Calculated properties

tetragonal ordered NiGa0.5Al0.5 (space group P4/mmm) / PBEsol / V/N: 11.8 Å^3/atom
trigonal BeTe4Zn3 (space group P3m1) / PBEsol / V/N: 26.4 Å^3/atom
orthorhombic SeTi (space group Pnma) / BEEF-vdW / V/N: 17.8 Å^3/atom; vs expt.: volume = 17.56 Å³/atom (diffraction)
trigonal N2TaW (space group P3m1) / PBEsol / V/N: 12.2 Å^3/atom
monoclinic Au5V (space group P2/m), biaxially strained by +1.5% in the (001) plane / r2SCAN / V/N: 17.4 Å^3/atom
cubic ordered NaBr0.75I0.25 (space group Pm-3m) / r2SCAN+SOC / V/N: 28.4 Å^3/atom
hexagonal B4ScV (space group P6/mmm) / LDA / V/N: 8.4 Å^3/atom
rhombohedral BaInPtZn (space group R3m) / r2SCAN / V/N: 26.7 Å^3/atom
CsAgTe (space group P63/mmc) / r2SCAN / V/N: 37.8 Å^3/atom
tetragonal Ag2CuSn (space group P4/mmm) / HISS+SOC / V/N: 17.7 Å^3/atom
BaRaCaWO6 (space group F-43m) / PBEsol / V/N: 14.9 Å^3/atom
rhombohedral ordered GaP0.6Sb0.4 (space group R3m), -0.8% strain applied along the [11-20] axis / r2SCAN / V/N: 23.4 Å^3/atom
Si5C (space group P-6m2), -1% uniaxial strain along [1-100] / HSEsol / V/N: 16.3 Å^3/atom
orthorhombic HgPbS2 (space group Pmn21), at a pressure of 1 GPa / PBEsol / V/N: 24.9 Å^3/atom
orthorhombic Ga5Nb2Pd (space group C222) / r2SCAN+SOC / V/N: 15.8 Å^3/atom
tetragonal Au4Mg2Ni (space group I4/mmm) / HSE06 / V/N: 17.5 Å^3/atom
KInCl3 (space group R3), +0.5% biaxial strain in the (0001) plane / r2SCAN / V/N: 31.7 Å^3/atom
monoclinic La2SSeTe (space group P2/m) / SCAN+rVV10 / V/N: 33.8 Å^3/atom
rhombohedral B2LuO6Sc (space group R-3) / PBEsol / V/N: 10.6 Å^3/atom
LaSc3O6 (space group R3) / PBEsol / V/N: 12.5 Å^3/atom
InAlP2 (space group P-4m2), -3% biaxial strain in the (100) plane / PET-MAD-S 1.6 (machine-learned potential) / V/N: 22.1 Å^3/atom
monoclinic Br2I4Na2Th (space group C2/m) / r2SCAN+D3(BJ)-ATM+SOC (remark: doubtful: it relaxed to a cell whose proportions differ from the given one's by over 8%) / V/N: 41.2 Å^3/atom
trigonal BaHfO8V2 (space group P-3m1) / PET-OMat-S (machine-learned potential) / V/N: 17.3 Å^3/atom
monoclinic ClSbSe (space group C2/m) / rVV10 / V/N: 28.1 Å^3/atom